Simulation summary

With optB86b-vdW, we obtain for tolbachite (copper dichloride) a volume of 21.5 Å^3/atom. When CuCl2 (C2/m) is measured, the volume is 21.92 Å³/atom (diffraction).
Calculations on monoclinic strontium monoaluminate with RPBE yield a volume of 14.6 Å^3/atom. Experiment gives it a volume of 13.71 Å³/atom (diffraction).
With r2SCAN+D4, we obtain for Ba2CuTeO6 [C2/m] a volume of 14.1 Å^3/atom. In the lab, Ba2CuTeO6 (I4/m) shows a volume of 13.50 Å³/atom (diffraction).
Calculations on Pd2ZrSn [Fm-3m] with vdW-DF-cx yield a volume of 17.6 Å^3/atom.